compound; symmetry; case; expt.; method; remark; result
TaSn₂; Fddd; -; -; r2SCAN; -; formation energy 0.01 eV/atom
GaAl3AsSb3; P3m1; -; -; HSE06; doubtful: it includes the strain energy of another functional's geometry; formation energy -0.30 eV/atom
Ba₄SnGe₃O₁₂; P1; under biaxial strain of +1% in the (001) plane; -; r2SCAN0; -; computed band gap 5.74 eV
SrLiSeF; P4/nmm; -; -; mTASK; -; electron effective mass 0.51 m_e
Ag₇Au₂Sn₃; P3m1; -; -; PBEsol; -; formation energy 0.06 eV/atom
AuGaSe₂; R3̄m; -; -; r2SCAN; -; formation energy -0.34 eV/atom
SnHg₂ZnTe₄; R3m; -; -; PBEsol; -; "density 6.487 g/cm³; mean distance to the nearest neighbour 2.781 Å; lattice constant a 4.516 Å; lattice constant c 47.63 Å; mean distance from the Sn site to its 4 nearest neighbours 3.093 Å"
NaLi₂MoO₄; P4̄2c; -; -; LAK; -; "hole mass (harmonic mean over directions) 2.545 m_e; largest spin moment on one atom 0.728 μB"
Li₄RhO₄; I4/m; -; -; PBEsol; -; volume 10.3 Å³/atom
UPtSn; P6̄2m; uniaxially strained by +0.5% along [11̄00]; unstrained UPtSn (F-43m): volume = 24.14 Å³/atom (diffraction); PBEsol; -; volume 21.3 Å³/atom
TaC; P6₃/mmc; -; TaC (rock salt, Fm-3m): bulk modulus = 283 GPa (single crystal, from measured single-crystal elastic constants); PET-OMAD-S (machine-learned potential); -; bulk modulus 254 GPa
Lu₃In₅; Cmmm; -; -; r2SCAN+SOC; -; density of states within about 0.2 eV of the Fermi level 0.441 states/eV per atom